Computed values

formula, space group, case, theory, remark, result, experimental value
cubic scandium nitride, -, -, LDA, -, compression modulus 221 GPa, "bulk modulus = 221 GPa (powder, synchrotron XRD in a diamond anvil cell to 53.9 GPa)"
Hf2Zr3O10, R-3m, +1.5% biaxial strain in the (11-20) plane, PBE, -, volume 11 Å³ per atom, -
BaSe3 (barium triselenide), P-421m, +2.25% biaxial strain in the (001) plane, vdW-DF-cx, -, volume 28 Å³ per atom, unstrained BaSe3 (P-421m): volume = 28.15 Å³/atom (diffraction)
Mn2CuAl, Pmmm, -, PBEsol, -, volume 12 Å³ per atom, -
B2 cobalt aluminide, Pm-3m, -, PW91, -, θD^el 611.6 K, "Debye temperature = 630 K (calorimetric, adiabatic low-temperature calorimetry)"
La2AuGe3Si3, Amm2, -, revPBE, -, density of states within about 0.2 eV of the Fermi energy 0.320 states/eV per atom, -
SbAlPAs, Pmm2, -, PBEsol, -, density of states within about 0.2 eV of the Fermi energy 0.242 states/eV per atom; avg. Fermi velocity vF 6.351 10⁵ m/s, -
Al6MoO12, R-3, +3.38% shear strain between [11-20] and [1-100], r2SCAN, -, calculated Eg (direct) 2.768 eV, -
γ-Nb4N3, I4/mmm, +1.5% biaxial strain in the (110) plane, SCAN, -, volume 12 Å³ per atom, -
chalcopyrite beryllium silicon nitride, I-42d, -1.6% uniaxial strain along [001], PBE, -, average electron effective mass 0.36 m0, -
SnWS2Se2, Cm, -, rVV10, doubtful, density of states within about 0.2 eV of the Fermi energy 0.252 states/eV per atom, -
cubic boron arsenide, F-43m, -, GFN1-xTB (tight binding), -, volume 13 Å³ per atom, volume = 13.63 Å³/atom (diffraction)
Ni3Fe, R-3m, -, PBEsol, -, density of states within about 0.2 eV of the Fermi energy 1.209 states/eV per atom; avg. Fermi velocity vF 2.689 10⁵ m/s; spin polarisation near the Fermi level -65.02 %; maximum local spin moment 2.434 μB, "Ni3Fe (Cu3Au type, Pm-3m): ordered moment = 2.97 μB (for Fe, ordered, neutron diffraction)"
ZrSi5C4Ge2, R3, -, HSE06@PBE, -, calculated Eg (direct) 1.361 eV, -
Hf3Zr4Sn, Pmm2, +4.5% uniaxial strain along [001], PBE, -, density of states within about 0.2 eV of the Fermi energy 1.008 states/eV per atom; strain energy Es 14.78 meV/atom; stress along the uniaxial loading direction (positive for tension) 4.394 GPa, -
BiSeCl (bismuth selenochloride), Pnma, +1.12% shear strain between [010] and [001], MACE-MPA-0+D3(BJ) (machine-learned potential), -, strain energy Es 0.150 meV/atom; shear stress σs 0.166 GPa, -
GaAl5P5Sb, Cm, -, PBE, doubtful, hole effective mass (harmonic mean over directions) 0.311 m0, -
InGa7Se4S4, Cm, -2% uniaxial strain along [010], PBE+D3(BJ), doubtful, lattice parameter a 32.48 Å, -
Al2NP, P3m1, -, PBEsol, doubtful: it includes the strain energy of another functional's geometry, E_form -0.7 eV/atom, -
NiIn2, Fm-3m, -, AM05, -, compression modulus 90 GPa, -
tetragonal tungsten disilicide, -, -, PET-MAD-S 1.6 (machine-learned potential), without LO-TO splitting, highest optical phonon frequency at Γ 450 cm-1, "WSi2 (I4/mmm): highest zone-centre phonon = 450 cm⁻¹ (film, Raman scattering)"
SnGeSiN4, Cm, "+1% biaxial strain in the (001) plane, other dimensions held", PBEsol, -, average electron effective mass 0.24 m0, -
HfZrSe4, C2/m, -, PET-OMat-S+D3(BJ) (machine-learned potential), without LO-TO splitting, highest optical phonon frequency at Γ 245 cm-1, -
Ga2SeS, R3m, at 6 GPa, MS2, -, calculated E_gap 1.1 eV, -
ZrPtSe4, P2/c, -1% biaxial strain in the (100) plane, PET-MAD-S 1.6+D3(BJ) (machine-learned potential), -, strain energy Es 1.287 meV/atom; average in-plane stress (tensile positive) -0.909 GPa, -
Sn2SeTe3, P3m1, -, rev-vdW-DF2, -, mass density 6.325 g/cm3; mean nearest-neighbour (NN) spacing 2.979 Å; lattice parameter a 4.077 Å; cell parameter along the c axis 12.75 Å; average Sn-site bond length (6 nearest neighbors) 3.074 Å, -
AlNbAs2Cl2, -, two-dimensional structure, PBEsol, doubtful, E_vac − E_CBM 4.9 eV, -
trirutile zinc tantalate, -, -, LDA, doubtful: it includes the strain energy of another functional's geometry, E_form -2.9 eV/atom, -
Y2Cl3 (yttrium sesquichloride), C2/m, +1.2% biaxial strain in the (001) plane, PET-OMat-S+D3(BJ) (machine-learned potential), -, volume 26 Å³ per atom, -
Lu2GaAlS5O, Cm, -, PBEsol, -, E_form -1.6 eV/atom, -
Ga5P2As2Sb, Imm2, -, PBEsol, -, "longitudinal sound velocity vl (polycrystalline) 5.058 km s⁻¹; speed of sound (shear waves, polycrystal) 2.933 km s⁻¹; θD^el 342.2 K", -
Cs, P63/mmc, -, MACE-MPA-0 (machine-learned potential), doubtful: it relaxed to a cell whose proportions differ from the given one's by over 8%, volume 140 Å³ per atom, "Cs (Im-3m): volume = 111.66 Å³/atom (78 K, diffraction)"